First-principles data

crystal; symmetry; case; theory; result; observed
monoclinic yttrium palladium germanide Y2PdGe; P21/m, No. 11; -; PET-MAD-S 1.6 (machine-learned potential); average volume per atom 22.9 Å^3/atom; -
tetragonal Ag-Cu compound AgCu7; I4/mmm, No. 139; (100) slab, 5.5 Å film; MACE-MPA-0 (machine-learned potential); surface energy γ 1.25 J m⁻²; -
triclinic CaO5Si2; -; vanadium substitutional on Si (site 5 of 5), 1 in 8; HSE06; "theoretical maximum bandgap in the neighbourhood of the Fermi energy 3.107 eV; theoretical E_gap (HOMO-LUMO) 3.107 eV; net spin magnetic moment per cell 1 μ_B; maximum local spin moment 0.777 μ_B"; -
orthorhombic Gd-Y-Zn-Al compound Gd2YZn6Al6; Fmmm, No. 69; -; HSE06; "density of states within about 0.4 eV of the Fermi energy 0.226 states/eV per atom; spin polarisation of the electronic states near the Fermi level -6.39 %; maximum local spin moment 7.167 μ_B; mixing enthalpy with respect to I4/mmm YZn2Al2 and I4/mmm GdZn2Al2 -0.056 meV/atom"; -
triclinic Cr-Ru compound CrRu5; P1, No. 1; -; SOGGA; density of states within about 0.4 eV of the Fermi energy 0.891 states/eV per atom; -
2H-CuAlO2; P63/mmc; -; PET-OMAD-S (machine-learned potential); average volume per atom 9.9 Å^3/atom; volume 9.99 Å³/atom (diffraction)
monoclinic PtSSe3Zr; Pm, No. 6; -; HSE06+D3; "theoretical minimum direct band gap 1.199 eV; harmonic average of the effective mass of holes over crystal directions 0.562 mₑ"; -
MgZr3Ti2; P4/mmm; -; SevenNet-l3i5 (machine-learned potential); average volume per atom 21.4 Å^3/atom; -